First-principles data

Formula; Symmetry; measured; Functional; Result
Li₇Sn₂; Cmmm; a = 9.8, b = 13.8, c = 4.75 Å (diffraction, on the paper's own axes), density 2.96 g/cm³ (orthorhombic, from lattice constants); DFT (r2SCAN); "a 9.764 angstrom; lattice constant b 13.76 angstrom; lattice constant c 4.693 angstrom; ρ_calc 3.014 g/cc; mean nearest-neighbour distance 2.725 angstrom; d_min(Sn–first shell) 2.812 angstrom"
TiTaNbCo₉; P4mm; -; DFT (PBE); "a 3.615 angstrom; lattice constant c 10.82 angstrom; ρ_calc 10.01 g/cc; mean nearest-neighbour distance 2.541 angstrom; d_min(Ta–first shell) 2.556 angstrom; longest Ta–neighbour distance in the first coordination sphere 2.577 angstrom"